First-principles data

Compound	Space group	System	Functional	Result	experimental value
HgCdSeS	Cc, monoclinic	-	r²SCAN+rVV10	net moment 0.00 μB per atom	-
C14 ZrOs2	-	-	r2SCAN	bulk modulus 280 GPa	-
Mn2Pd3CuIn2	R3m, rhombohedral	-	r2SCAN	density 9.42 g/cm³; energy above competing phases 33 meV/atom; cohesive energy 3.86 eV/atom; states at Fermi level 0.33 per eV per atom	-
KNaS2	P63/mmc, hexagonal	P at the S position (PS)	the study of a defect (r²SCAN+rVV10, against HSE06's band edges)	defect's formation energy in mid-gap, under the growth that favours it 3.37 eV	-
α-Cu3V2O8	P-1	-	r²SCAN+U	largest atomic moment 0.67 μB; magnetisation 0.00 T; lead of parallel spins over the best other order -10 meV per magnetic atom	-
MgNi2	Fd-3m, cubic	-	r²SCAN+rVV10	energy of formation -0.14 eV per atom	MgNi2 (P63/mmc): formation enthalpy -53.09 kJ/mol (calorimetry)
HgCdO2	C2/m, monoclinic	carriers: both	HSE06 with spin-orbit coupling where it matters, at 300 K	density-of-states mass of the electrons in HSE06 0.39 mₑ; density-of-states mass of the holes in HSE06 2.95 mₑ	-
K2NiF4-type Ba2ZrO4	-	-	an optimally tuned hybrid (PBE-based, with a spin-orbit correction)	theoretical excess of the least direct gap over the band gap, by the optimally tuned hybrid 0.16 eV	-